Computed values

- monoclinic CdZnW2O8 (space group P2, monoclinic), under uniaxial strain of +3% in the [010] direction, other dimensions fixed: PET-OMat-S (machine-learned potential) ΔE vs. the undeformed cell 4.353 meV atom⁻¹, tension-positive uniaxial stress 3.292 GPa
- Pb3HfZrRuO9 (space group P3m1): DFT (PBEsol) near-Fermi-level density of states (DOS, window half-width ≈ 0.4 eV) 0.228 states/eV per atom, spin polarisation of the electronic states near the Fermi level -69.06 %, largest atomic spin magnetic moment 1.364 Bohr magnetons
- monoclinic Ga8P3As5 (space group P2, monoclinic), under uniaxial strain of -2.25% in the [100] direction, other dimensions fixed: DFT-LDA theoretical E_gap 0.95 eV
- trigonal LiAg2 (space group P-3m1, trigonal): r2SCAN meta-GGA formation energy from the elements -0.09 eV/atom
- δ3-molybdenum mononitride, -2% (0001) biaxial strain: PET-OMat-S (machine-learned potential) average volume per atom 9.8 Å³/atom [experimental value: unstrained MoN (P63mc): volume 10.01 Å³/atom (diffraction)]
- hexagonal NiSe (space group P63/mmc): DFT (PBE) near-Fermi-level density of states (DOS, window half-width ≈ 0.4 eV) 0.679 states/eV per atom
- Ta3TiVC5 (space group I4mm): AM05 (remark: doubtful: it includes the strain energy of another functional's geometry) formation energy from the elements -0.68 eV/atom
- monoclinic LaSc5Al2O12 (space group Cm, monoclinic), cell parameters taken from LaY5Al2O12: DFT (PBEsol) theoretical smallest valence-to-conduction band gap at the same k-point 3.846 eV
- monoclinic GaAlP2 (space group Cm, monoclinic), uniaxial strain ε = -0.75% along [010]: SevenNet-0 (machine-learned potential) ΔE vs. the undeformed cell 0.289 meV atom⁻¹, tension-positive uniaxial stress -0.602 GPa
- monoclinic WMo3Se3S3Te2 (space group Pm, monoclinic), +3% (001) biaxial strain: PBE+D3(BJ) ΔE vs. the undeformed cell 22.85 meV atom⁻¹, average of the two in-plane principal stresses (tension taken as positive) 5.953 GPa
- HfVSe4 (space group P2/m): PBE+D3(BJ) formation energy from the elements -0.96 eV/atom
- rhombohedral Hf2TiNbN4 (space group R3m, rhombohedral), -2% (0001) biaxial strain: DFT (PBEsol) lattice parameter along the a axis 3.046 angstrom, cell parameter along the c axis 31.04 angstrom, mass density 11.06 g/cm³, avg. NN distance r_NN 2.168 angstrom, shortest Nb nearest-neighbour distance 2.193 angstrom, distance from Nb to its farthest first-shell neighbor 2.204 angstrom
- InGaN2 (space group P4/mmm), at 10 GPa: DFT (PBEsol) average volume per atom 10.7 Å³/atom
- Ga3N2Bi (space group I-4m2): PET-OMAD-S (machine-learned potential) (remark: without LO-TO splitting) highest phonon wavenumber at q = 0 (without LO–TO splitting) 636 cm⁻¹
- tetragonal Al6P5As (space group P-4m2, tetragonal), pressurized to 2 GPa: PBE+D3(BJ) average volume per atom 20.4 Å³/atom
- rutile ruthenium oxide, uniaxial strain ε = -0.5% along [001]: DFT (PBEsol) ⟨ε_⊥⟩ 0.190 %